First-principles data

crystal & symmetry & system & method & volume [Å³/atom] & experiment \\
\hline
HfMo3N4 & P2/m & - & MACE-MPA-0 (machine-learned potential) & 10.6 & - \\
cubic GeSe & - & - & PBE & 22.7 & GeSe (Pnma): volume 22.91 Å³/atom (diffraction) \\
trigonal CdSn$_2$SeTe$_2$ & P3m1 & - & PBE & 29.7 & - \\
trigonal Mn-Co-Ni compound MnCoNi & P3m1 & -3% biaxial strain in the (0001) plane & MACE-MPA-0 (machine-learned potential) & 10.5 & - \\
RuCo2Si6 & P-3m1 & +3% uniaxial strain along [0001] & PBEsol & 13.3 & - \\
rhombohedral KAsO$_2$ & R$\bar{3}$m & - & RPBE & 15.5 & KAsO2 (Pbcm): volume 18.03 Å³/atom (diffraction) \\
Au & - & - & r²SCAN & 17.6 & volume 16.96 Å³/atom (diffraction) \\
Ge2Si3 & R3m & -2.4% biaxial strain in the (0001) plane & Tersoff (force field) & 20.3 & - \\
rhombohedral titanium iron oxide (TiFeO$_3$) & R3c & +1% biaxial strain in the (0001) plane & MACE-MPA-0 (machine-learned potential) & 11.1 & unstrained TiFeO3 (R-3): volume 10.53 Å³/atom (diffraction) \\
hexagonal K-Ag-In compound KAg$_4$In$_6$ & P$\bar{6}$m2 & - & r²SCAN & 23.9 & - \\
CoZrSi2 & Pmn21 & - & LDA & 13.6 & - \\
rhombohedral titanium indium oxide (TiIn$_3$O$_6$) & R3 & - & PBEsol & 12.2 & - \\
monoclinic sodium lithium manganese oxide (NaLiMn$_3$O$_6$) & C2 & - & PBEsol & 10.5 & - \\
zinc-blende CdO & - & -0.75% biaxial strain in the (001) plane & PET-OMat-S (machine-learned potential) & 17.0 & unstrained CdO (Fm-3m): volume 12.94 Å³/atom (diffraction) \\
cubic lithium magnesium fluoride (Li$_6$MgF$_8$) & Fm$\bar{3}$m & - & PBEsol & 9.1 & - \\
tetragonal barium calcium niobium oxide (BaCaNb$_2$O$_6$) & P4/mmm & -1.5% biaxial strain in the (001) plane & PBEsol & 12.8 & - \\